## C7H5As (Pc, #7)
PET-OMAD-S+D3(BJ) (machine-learned potential) results
remark: without LO-TO splitting
ω_max(Γ): 3250 cm^-1

## AlWTiC (P-6m2, #187)
PET-MAD-S 1.6 (machine-learned potential) results
remark: without LO-TO splitting
ω_max(Γ): 643 cm^-1

## C3H5AuClN (P2_1/m, #11), under 0.5 GPa pressure
rVV10 results
remark: without LO-TO splitting
ω_max(Γ): 3053 cm^-1

## In4BP5 (R3m, #160)
DFT (PBEsol) results
remark: without LO-TO splitting
ω_max(Γ): 709 cm^-1

## Hf4Si2CP (P-3m1, #164)
DFT (PBEsol) results
remark: without LO-TO splitting
ω_max(Γ): 535 cm^-1

## wurtzite CdO, +1% axial strain in the [11-20] direction
PET-OMat-S (machine-learned potential) results
remark: without LO-TO splitting
ω_max(Γ): 421 cm^-1
observed: unstrained CdO (rocksalt, Fm-3m): highest zone-centre phonon = 262 cm⁻¹ (infrared measurements)

## ZnLa2Si (P4/mmm, #123)
SevenNet-0 (machine-learned potential) results
remark: without LO-TO splitting
ω_max(Γ): 163 cm^-1

## AlCu2Nb (P4/mmm, #123)
DFT (r2SCAN) results
remark: without LO-TO splitting
ω_max(Γ): 298 cm^-1